compound	symmetry	method	result	experiment
brownmillerite Co₂Sr₂O₅	Ima2	r2SCAN+D3	spin moment of Co 2.70 μB; spin moment of O 0.30 μB	ordered moment 3.12 μB (for Co, give or take 0.13, the larger of two, on the octahedral site, at 10 K, by neutron diffraction, on a powder)
Co₂Si	Pnma	HSEsol	spin moment of Co 1.56 μB	-